Computed values

Within r2SCAN, SnNb₂Ta [P4₂/mmc] is found to have an elastic shear modulus of 48 GPa and a modulus of elasticity of 133 GPa.
Ga₂InN₃ [Cc] was studied in r2SCAN, where its r2SCAN high-frequency relative permittivity equals 6.31. Measurements on Ga2InN3 (alloy, P63mc) find an electronic permittivity of 5.48 (film, NIR-UV spectroscopic ellipsometry).
Within r2SCAN, PtCo₅ [Cmmm] is found to have a maximum atomic magnetic moment μ_max of 2.07 Bohr magnetons, a saturation magnetisation μ_0M_s of 1.64 T, an abs((N_↑ − N_↓)/(N_↑ + N_↓)) at E_F of 63 % and a FM stabilisation energy against the most favourable competing order of 168 meV per magnetic atom.
Within HSE06, NbHgHS₂ [P6̄m2] is found to have a calculated minimum direct band gap of 0.63 eV.
Within r2SCAN+rVV10, harmonic, CsAgSe [P63/mmc] is found to have a one-dimensional root-mean-square displacement of silver at 298 K from r2SCAN of 0.135 Å.
Within r2SCAN, Ag₄Pd₅Sm [P4̄m2] is found to have an electron-phonon resistivity at 300 K of 7.9 micro-ohm cm.
Within AMSET (on r2SCAN's bands), CuBS₂ [Pca2₁] (wavelength: 355, thickness: 2000, diameter: 80, bias: 5, gap: HSE06, bands: semilocal) is found to have a μ_e in the photodiode of 436.2 cm² V⁻¹ s⁻¹ and a hole mobility in the photodiode of 185.9 cm² V⁻¹ s⁻¹.
Hf₃O₂S₄ [C2/m] (carriers: electrons) was studied in HSE06 with spin-orbit coupling where it matters, over all directions, where its m_e* equals 0.68 m0.
Within linear response in r2SCAN, AlSi2 [I41/amd] (spin-orbit: if heavy) is found to have an electron-phonon coupling strength of 0.45.
Within r2SCAN's bands fitted to HSE06's (with spin-orbit coupling), Th3Sb4 [I-43d] (temperature: 600, bands: hse06, carriers: electrons, doping: 19) is found to have a SOC-included HSE06 gap of the input bands of 0.09 eV.
Pt₂LaSr₇ [C2] was studied in r2SCAN, where its formation enthalpy equals -0.47 eV per atom.
LaMg4Pd [Pmma] was studied in r2SCAN, where its calculated bandgap energy equals 0.00 eV.
Within r2SCAN, V₅TiSi₂ [P4̄m2] (remark: the magnetic order is undecided) is found to have a maximum atomic magnetic moment μ_max of 0.28 Bohr magnetons, a saturation magnetisation μ_0M_s of 0.24 T, an abs((N_↑ − N_↓)/(N_↑ + N_↓)) at E_F of 15 % and a FM stabilisation energy against the most favourable competing order of 1 meV per magnetic atom.
Within r2SCAN+U, MgNiP2O7 [P1] is found to have an elastic shear modulus of 59 GPa and a modulus of elasticity of 152 GPa.
MnCo2 [I4/mmm] was studied in PBEsol, where its minimum eigenvalue of the electron-phonon resistivity tensor ρ_e-ph at room temperature equals 16.25 micro-ohm cm, its average phonon-limited current spin polarization equals 46 %, its unsigned mean current spin polarisation with phonon scattering alone equals 46 % and its phonon-limited current spin polarization P, maximized over direction equals 63 %.
Ag₄Ca₃I₁₀ [P1̄] was studied in r2SCAN, where its formation enthalpy equals -1.11 eV per atom.
Within r2SCAN, B2 BeCo (nonmagnetic calculation) is found to have a calculated bandgap energy of 0.00 eV.
Sb₁₂SiO₂₀ [I23] was studied in r2SCANh, where its calculated minimum direct band gap equals 3.77 eV, its calculated band-gap energy (incl. SOC) equals 3.35 eV, its density equals 6.17 g/cm³ and its decomposition energy (negative if stable) equals 84 meV atom⁻¹.
SbPo2Te2 [R-3m] was studied in r2SCAN, where its current spin polarisation (positive for majority spin) equals 0.00 %, its smallest unscreened plasma frequency for any polarisation direction equals 6.02 eV, its ħω_p (largest principal component) equals 7.76 eV, its ρλ product equals 11.2 10⁻¹⁶ Ω m², its best-axis ρλ product equals 9.9 10⁻¹⁶ Ω m² and its highest ρλ among the transport axes equals 15.1 10⁻¹⁶ Ω m².
PtNiS₂ [P4₂/m] was studied in Boltzmann equation in r2SCAN (remark: without scattering by electrons), where its ratio of largest to smallest principal lattice thermal conductivity at room temperature from the phonon Boltzmann equation at the r²SCAN level equals 1.50, its lattice thermal conductivity along the least conductive direction at room temperature (BTE, r2SCAN) equals 15.85 W/m·K and its directionally averaged lattice contribution to the thermal conductivity at room temperature (DFT, r2SCAN) equals 21.2 W/m·K.
ordered Sn₀.₅Ge₀.₅S [P2₁/c] (temperature: 600, carriers: electrons, doping: 19) was studied in AMSET, without screening, in r2SCAN with spin-orbit coupling, where its AMSET-calculated electron mobility μ_e at 600 K equals 38 cm² V⁻¹ s⁻¹, its n-type Seebeck coefficient S (10¹⁹ cm⁻³, 600 K, AMSET) equals -401 μV/K and its maximum n-type power factor at 600 K (AMSET) equals 29.5 μW/(cm K²).
Within PBEsol, the (110) surface of Al₂PdRh [Fm3̄m] is found to have a work function Φ of 4.87 eV.
Within r2SCAN, PtB5P7O26 [P2] is found to have a total magnetic moment per atom of 0.00 Bohr magnetons per atom.
Within linear response in r2SCAN, SnZr₃ [Pm3̄m] is found to have an electron-phonon coupling strength of 1.03.
perovskite SrHfS3 [Pnma] (gap: HSE06, wavelength: 248, thickness: 500) was studied in r2SCAN+rVV10 with independent particles and HSE06's gap, at long wavelengths, where its n(0) (IPA) equals 2.67 and its static birefringence Δn (IPA) equals 0.043.
Within HSE06, K₄TeO₅ [I4] is found to have a calculated bandgap energy of 3.49 eV.
Within Boltzmann equation in r2SCAN, tetragonal perovskite rubidium tantalate [P4mm] (temperature: 300) is found to have a directionally averaged lattice contribution to the thermal conductivity at room temperature (DFT, r2SCAN) of 7.4 W/m·K, a lattice thermal conductivity along the least conductive direction at room temperature (BTE, r2SCAN) of 4.12 W/m·K, a ratio of largest to smallest principal lattice thermal conductivity at room temperature from the phonon Boltzmann equation at the r²SCAN level of 2.21, a mean phonon Γ/ω at room temperature (r2SCAN BTE) of 2.73 % and a proportion of κ_L due to wave-like phonon tunnelling at room temperature (Boltzmann equation, r2SCAN) of 4.37 %.
Mg2ScTaO6 [R3] was studied in r2SCAN+U, where its total magnetic moment per atom equals 0.00 Bohr magnetons per atom.
Within r2SCAN, AlSF [I4̄m2] is found to have an average volume per atom of 16.3 Å^3/atom.
Y₃NaSe₄ [Cmmm] was studied in r2SCAN, where its average volume per atom equals 24.2 Å^3/atom.
ZnBe2O3 [I-4m2] (temperature: 300) was studied in HSE06, where its c-axis κ_l at room temperature obtained by solving the BTE at the HSE06 level equals 26.92 W/m·K.
germanium selenide [Pbam] (carriers: electrons) was studied in HSE06, where its smallest HSE06 direct gap between the first and second conduction bands near the band edge (up to 5 eV) equals 0.06 eV, its HSE06 ratio of the largest to the smallest in-plane electron effective mass equals 8.6 and its minimum in-plane m_e* (HSE06) equals 0.14 m0.